Simulation summary

Compound; Space group; Case; Theory; Remark; Cell volume per atom [Å³/atom]; lab value
Ti4Co7Ge3Si3; R3m, No. 160; biaxial ε_∥ = -3%, (0001) plane; r2SCAN; -; 12; -
half-Heusler TiPtGe; F-43m, No. 216; -; r2SCAN; -; 18; -
YGa2AlN4; Pm; -; LDA; -; 12; -
RuMnCoSi (ruthenium manganese cobalt silicide); F-43m, No. 216; -; WC; -; 12; -
Bi4S3Te3; Immm, No. 71; pressure: 2 GPa; LDA; -; 26; -
LaYIn2O6 (lanthanum yttrium indium oxide); P4/mmm, No. 123; pressure: 1.5 GPa; r2SCAN; -; 14; -
Nb-Co-Cu compound Nb2CoCu; P4/mmm, No. 123; -; PBEsol; -; 14; -
Fe-Rh-Pt-Al compound FeRhPtAl; Pmmm, No. 47; +1% [010] uniaxial strain; PET-OMat-S (machine-learned potential); -; 14; -
PbSi3C2Ge2; P3m1; -; PBEsol+D3; -; 17; -
Sn3Si (tin silicide); P3m1, No. 156; biaxial ε_∥ = -2%, (0001) plane; SCAN; doubtful: the cell isn't fully relaxed; 30; -
HfV5CN5; P3m1; -3.6% biaxial strain in the (0001) plane; MACE-MPA-0 (machine-learned potential); -; 9; -
Ti-W-Pt-Al compound TiWPtAl; P4mm, No. 99; -; PBE; -; 16; -
SiO2; Cc, No. 9; -; non-SCC DFTB (tight binding); -; 14; volume 14.65 Å³/atom (diffraction)
cubic perovskite CsSnI3; -; +2.4% [111] uniaxial strain; PBEsol; -; 47; unstrained CsSnI3 (Pnma): volume 43.59 Å³/atom (300 K, diffraction)
SnGe7Te8; Cm, No. 8; -; rVV10; -; 30; -
Cs2Au4CdS4 (cesium gold cadmium sulfide); Ibam, No. 72; -; PET-MAD-S 1.6 (machine-learned potential); -; 28; -
Pb6SSe5; Cm, No. 8; -; PBE; -; 36; -
Co-Al compound CoAl3; Pm-3m, No. 221; -3% [111] uniaxial strain; r2SCAN; -; 13; -
BiTiO3 (bismuth titanium oxide); Pm-3m, No. 221; pressure: 4 GPa; LDA; -; 12; -
Al2AsSb; P3m1, No. 156; -; PBE; doubtful; 27; -
Ni-Ga compound Ni2Ga; Cmmm, No. 65; -; MACE-MPA-0 (machine-learned potential); -; 12; -
Bi2Ru2O7; Fd-3m; -; PET-OMat-S+D3(BJ) (machine-learned potential); -; 12; -
Cd3Zn3S5Te; P3m1, No. 156; -; PBEsol; -; 23; -
Ti10CoHg6; P-31m; -; PBE; -; 18; -
SnGeSSe3; P3m1; +2% uniaxial strain along [1-100]; PET-MAD-S 1.6+D3(BJ) (machine-learned potential); -; 24; -
LuRu3C (lutetium ruthenium carbide); Pm-3m, No. 221; biaxial ε_∥ = +2.4%, (110) plane; PBEsol; -; 14; -
NaSnFBr2; P4/mmm; -; PBE; -; 32; -
beta-Si3N4; -; biaxial ε_∥ = -0.75%, (10-10) plane; GFN1-xTB (tight binding); -; 11; unstrained Si3N4 (P63/m): volume 10.39 Å³/atom (200 K, diffraction)
MnFeCo6Si8 (manganese iron cobalt silicide); R3, No. 146; -; SevenNet-l3i5 (machine-learned potential); -; 11; -
SiC; P63/mmc; -; non-SCC DFTB (tight binding); -; 12; SiC (24-layer polytype, R3m): volume 10.37 Å³/atom (diffraction)
inverse spinel MgGa2O4; Imma, No. 74; -1.6% [010] uniaxial strain; MACE-MPA-0 (machine-learned potential); -; 10; -
SnSi2Ge3; Imm2, No. 44; -2% [010] uniaxial strain; PBEsol; -; 23; -